DFT results

When Ni2Rh3Cd2Zn3Al (I4mm) is calculated with r²SCAN, the magnetization M is 0.0 μB per atom. When interstitial H in CuBe2GaTe4 (I-4) is calculated with the study of a defect (r²SCAN, against HSE06's band edges), the defect formation energy (DFE) with E_F at the center of the band gap, under defect-favoring growth conditions is 2.09 eV. We ran r²SCAN on Ti₂GeSe(001) surface (Pmma) and found that its molecular H₂ adsorption energy (DFT, r2SCAN) is -0.32 eV. When HfGe₂N₄ (P3̄m1) is calculated with r²SCAN, the shear modulus is 81 GPa and the tensile modulus is 190 GPa. When Ag5BiF8 (I-4m2) is calculated with HSE06, the calculated energy gap is 3.1 eV. We ran r²SCAN on SrNiO₂ (C2/c) and found that its volume is 15 Å³ per atom. Experimentally, SrNiO2 (Cmcm) has a volume of 14.34 Å³/atom (diffraction). We ran r²SCAN on Zn₂Sn₃Ta₂O₁₃ (P1̄) and found that its shear modulus is 77 GPa and its tensile modulus is 203 GPa. When TiB₄(001) surface (C2/m) is calculated with r²SCAN, the surface energy σ is 0.5 J/m2. We ran rev-vdW-DF2 on ordered Rb₂Se₀.₅S₀.₅ (P4/mmm) and found that its formation enthalpy is -1.1 eV per atom. We ran r²SCAN on the (310) face of stishovite (silica) and found that its surface energy σ is 1.7 J/m2. When SiO2 (phase not stated) is measured, the mean surface energy is 0.287 J/m². When TlTiSbO₆ (P312) is calculated with r²SCAN+rVV10, the shear modulus is 60 GPa and the tensile modulus is 160 GPa. We ran r²SCAN on La₇Al₄B₃₆ (I4/mmm) (element: Al) and found that its surface energy for the energetically favored orientation and termination is 1.21 J/m2, its work function ϕ of the energetically favoured termination of the easiest-to-form crystal face is 4.11 eV and its top-view Al coverage of the most stable facet is 98 %. We ran r²SCAN on Li₂CdGeO₄ (Pc) and found that its volumetric mass density is 4.61 g/cm3, its energy above the lowest-energy combination of other phases is 15 meV per atom and its cohesive energy of the solid is 4.33 eV per atom. We ran r²SCAN on GaNb₃O₉ (Pmc2₁) and found that its volume is 12 Å³ per atom. When W₅Si₆(001) surface (I4/mmm) is calculated with r²SCAN, the surface energy σ is 2.5 J/m2. We ran r²SCAN on Zr₃Sb (Cmcm) and found that its shear modulus is 31 GPa and its tensile modulus is 83 GPa. When VNi₁₂CuZn₂ (I4/mmm) is calculated with r²SCAN, the maximum atomic magnetic moment μ_max is 0.49 Bohr magnetons, the saturation magnetization is 0.28 T and the modulus of the electron spin polarization P(E_F) is 58 %. We ran r²SCAN on Ag2Ga3AlO6(OH)2 (Pm) and found that its shear modulus is 53 GPa and its tensile modulus is 141 GPa. When Li4HgCdSn2S8 (P1) is calculated with r²SCAN+rVV10, the volumetric mass density is 3.75 g/cm3, the energy above the lowest-energy combination of other phases is 40 meV per atom and the cohesive energy of the solid is 3.40 eV per atom. When In₂Sn₄Te (P3̄m1) is calculated with r²SCAN, the volume is 36 Å³ per atom. We ran r²SCAN on FeSi-type ruthenium monosilicide(100) surface and found that its workfunction is 4.6 eV. We ran r²SCAN on NaB₄P₅ (P4̄m2) and found that its volume is 14 Å³ per atom. When SnSi₂₃O₄₈ (C2/m) is calculated with r²SCAN0, the volume is 8 Å³ per atom. When CuNiVO₄ (P1̄) is calculated with r²SCAN+U, the maximum atomic magnetic moment μ_max is 1.68 Bohr magnetons, the saturation magnetization is 0.00 T and the ferromagnetic stabilization energy relative to the lowest competing magnetic order is -29 meV per magnetic atom.